{"compound": "rhombohedral Ga3In4Sb7", "space_group": "R3m, no. 160", "system": "ordering with R3m symmetry, 14% of pairs unlike", "method": "PET-OMAD-S (machine-learned potential)", "cell volume per atom [Å^3/atom]": 32.0}
{"compound": "tetragonal O2SbTl", "space_group": "P4mm, no. 99", "system": "-2.25% biaxial strain parallel to (001)", "method": "PBE+D3(BJ)", "energy difference ΔE with respect to the unstrained lattice [meV/atom]": 9.953, "average in-plane stress (tensile positive) [GPa]": -3.757}
{"compound": "bismuth sulfobromide (BiSBr)", "system": "2D form", "method": "DFT (LDA)", "valence band maximum below the vacuum level [eV]": 6.77}
{"compound": "monoclinic AlAs2In2P", "space_group": "Cm, no. 8", "system": "uniaxial strain ∥ [010]: -0.8%", "method": "vdW-DF", "me* [m0]": 0.08}
{"compound": "KTaO3", "space_group": "Pm-3m", "method": "BLYP", "cell volume per atom [Å^3/atom]": 13.4, "experiment": "volume = 12.69 Å³/atom (298 K, diffraction)"}
{"compound": "Zr2S3Se", "space_group": "P3m1", "method": "optB88-vdW", "remark": "doubtful", "density of states within about 0.2 eV of the Fermi energy [states/eV per atom]": 0.145}
{"compound": "orthorhombic copper(II) fluoride (CuF2)", "space_group": "Pbca, no. 61", "system": "uniaxial strain ∥ [100]: -1%", "method": "LDA+U", "theoretical direct band gap [eV]": 2.720}
{"compound": "tetragonal C2HfNb", "space_group": "P4/mmm, no. 123", "system": "+1.6% biaxial strain parallel to (100)", "method": "PET-MAD-S 1.6 (machine-learned potential)", "remark": "without LO-TO splitting", "maximum zone-center phonon frequency (no LO-TO splitting) [cm⁻¹]": 574}
{"compound": "rhombohedral Hf3N8Si3", "space_group": "R3, no. 146", "method": "DFT-PBEsol", "me* [m0]": 0.94}
{"compound": "orthorhombic CrO4VZn", "space_group": "Imma, no. 74", "method": "DFT-PBEsol", "ΔHf [eV/atom]": -2.03}
{"compound": "trigonal S2Se2TaW", "space_group": "P3m1, no. 156", "method": "PBE+D3(BJ)", "cell volume per atom [Å^3/atom]": 19.3}
{"compound": "tetragonal O4Pb3Sn", "space_group": "I4mm, no. 107", "system": "-2.4% biaxial strain parallel to (001)", "method": "rev-vdW-DF2", "me* [m0]": 0.34}